tetragonal In2NP [P-4m2]; DFT (r2SCAN); elastic stiffness constant C44 48.93 GPa; Hill-averaged Poisson ratio 0.317; empirically estimated Vickers hardness 5.928 GPa; longitudinal wave speed cL in a polycrystal 5.096 km/s; transverse acoustic velocity vT in polycrystalline form 2.641 km/s; elastic Debye temperature θD 322.9 K
Al6N5P [P3m1]; PET-OMAD-S (machine-learned potential); elastic stiffness constant C44 82.65 GPa
trigonal Al3NP2 [P3m1], on the lattice of Ga3NP2; DFT (PBEsol); elastic stiffness constant C44 42.63 GPa; Hill-averaged Poisson ratio 0.292; longitudinal wave speed cL in a polycrystal 7.908 km/s; transverse acoustic velocity vT in polycrystalline form 4.282 km/s; elastic Debye temperature θD 552.3 K
trigonal InGa5As3P3 [P3m1]; PET-OMat-S+D3(BJ) (machine-learned potential); elastic stiffness constant C44 33.47 GPa
rhombohedral In2Ga3As3Bi2 [R3m]; PET-OMat-S (machine-learned potential); elastic stiffness constant C44 10.53 GPa; Hill-averaged Poisson ratio 0.370; longitudinal wave speed cL in a polycrystal 2.975 km/s; transverse acoustic velocity vT in polycrystalline form 1.349 km/s; elastic Debye temperature θD 146.3 K
rhombohedral GeSi9 [R3m]; Tersoff (force field); elastic stiffness constant C44 46.42 GPa; Hill-averaged Poisson ratio 0.267; empirically estimated Vickers hardness 7.952 GPa; longitudinal wave speed cL in a polycrystal 7.883 km/s; transverse acoustic velocity vT in polycrystalline form 4.445 km/s; elastic Debye temperature θD 539.9 K
tetragonal MgCuPI [P4/mmm]; PET-OMat-S (machine-learned potential); elastic stiffness constant C44 22.23 GPa; Hill-averaged Poisson ratio 0.393
trigonal SnPb5Si2 [P3m1]; PET-OMat-S (machine-learned potential); elastic stiffness constant C44 10.61 GPa
trigonal MnZnOS [P3m1]; SevenNet-l3i5 (machine-learned potential); elastic stiffness constant C44 12.31 GPa; Hill-averaged Poisson ratio 0.389; longitudinal wave speed cL in a polycrystal 4.952 km/s; transverse acoustic velocity vT in polycrystalline form 2.110 km/s; elastic Debye temperature θD 276.0 K
wurtzite InSb; DFT (PBEsol) (remark: doubtful); elastic stiffness constant C44 16.38 GPa; Hill-averaged Poisson ratio 0.304; empirically estimated Vickers hardness 2.917 GPa; longitudinal wave speed cL in a polycrystal 3.476 km/s; transverse acoustic velocity vT in polycrystalline form 1.845 km/s; elastic Debye temperature θD 188.4 K; vs measured: InSb (F-43m): Poisson's ratio 0.298 (isotropic average of measured elastic constants), longitudinal speed of sound 3.59 km/s (293 K), transverse speed of sound 1.91 km/s (293 K), Debye temperature 206 K (calorimetric, limit T to 0 K); InSb (sphalerite, F-43m): Vickers hardness 2.2 GPa (50 g load)
tetragonal In2AlSb3 [I-4m2]; PBE+D3; elastic stiffness constant C44 29.44 GPa; Hill-averaged Poisson ratio 0.281; empirically estimated Vickers hardness 3.495 GPa; longitudinal wave speed cL in a polycrystal 3.862 km/s; transverse acoustic velocity vT in polycrystalline form 2.133 km/s; elastic Debye temperature θD 218.8 K
tetragonal Ca2SrPBi [P4/mmm]; DFT (LDA); elastic stiffness constant C44 14.55 GPa; Hill-averaged Poisson ratio 0.257; longitudinal wave speed cL in a polycrystal 4.089 km/s; transverse acoustic velocity vT in polycrystalline form 2.338 km/s; elastic Debye temperature θD 248.8 K
Ga3Al2BN6 [P3m1]; PET-OMAD-S (machine-learned potential); elastic stiffness constant C44 90.82 GPa; Hill-averaged Poisson ratio 0.338; empirically estimated Vickers hardness 11.11 GPa; longitudinal wave speed cL in a polycrystal 7.865 km/s; transverse acoustic velocity vT in polycrystalline form 3.891 km/s; elastic Debye temperature θD 599.6 K
Hf3NbC4 [R-3m]; MACE-MPA-0 (machine-learned potential); elastic stiffness constant C44 207.6 GPa; Hill-averaged Poisson ratio 0.224; longitudinal wave speed cL in a polycrystal 6.966 km/s; transverse acoustic velocity vT in polycrystalline form 4.156 km/s; elastic Debye temperature θD 594.2 K
hexagonal La2Sn [P63/mmc]; PET-OMat-S (machine-learned potential); elastic stiffness constant C44 24.20 GPa
rock-salt GeC; DFT (PBEsol); elastic stiffness constant C44 136.1 GPa
rhombohedral In7Sb5As2 [R3m]; PET-OMAD-S (machine-learned potential); elastic stiffness constant C44 18.36 GPa
rhombohedral YIn2AlO6 [R3]; SevenNet-l3i5 (machine-learned potential); elastic stiffness constant C44 65.57 GPa; Hill-averaged Poisson ratio 0.303; longitudinal wave speed cL in a polycrystal 6.301 km/s; transverse acoustic velocity vT in polycrystalline form 3.347 km/s; elastic Debye temperature θD 483.7 K
tetragonal Pb2TiZrO6 [P4/mmm]; SevenNet-l3i5 (machine-learned potential); elastic stiffness constant C44 69.07 GPa; Hill-averaged Poisson ratio 0.293; longitudinal wave speed cL in a polycrystal 5.824 km/s; transverse acoustic velocity vT in polycrystalline form 3.151 km/s; elastic Debye temperature θD 437.6 K
trigonal Fe2Co7Ni [P3m1]; SevenNet-l3i5 (machine-learned potential); elastic stiffness constant C44 103.5 GPa; Hill-averaged Poisson ratio 0.342; longitudinal wave speed cL in a polycrystal 7.426 km/s; transverse acoustic velocity vT in polycrystalline form 3.643 km/s; elastic Debye temperature θD 560.3 K
tetragonal In2GaAlAs4 [P-4m2]; DFT (PBE); elastic stiffness constant C44 39.70 GPa; Hill-averaged Poisson ratio 0.263; empirically estimated Vickers hardness 4.639 GPa; longitudinal wave speed cL in a polycrystal 4.410 km/s; transverse acoustic velocity vT in polycrystalline form 2.501 km/s; elastic Debye temperature θD 277.9 K
tetragonal Ga3NAs2 [I-4m2]; PET-OMat-S (machine-learned potential); elastic stiffness constant C44 57.48 GPa; Hill-averaged Poisson ratio 0.244; empirically estimated Vickers hardness 7.297 GPa; longitudinal wave speed cL in a polycrystal 5.146 km/s; transverse acoustic velocity vT in polycrystalline form 2.993 km/s; elastic Debye temperature θD 369.6 K
trigonal Ru3Co6Ni5 [P3m1]; SevenNet-0 (machine-learned potential); elastic stiffness constant C44 54.97 GPa
hexagonal Na3As [P63/mmc], on the lattice of Na3Sb; DFT (PBEsol); elastic stiffness constant C44 6.38 GPa; Hill-averaged Poisson ratio 0.276; longitudinal wave speed cL in a polycrystal 3.088 km/s; transverse acoustic velocity vT in polycrystalline form 1.718 km/s; elastic Debye temperature θD 185.5 K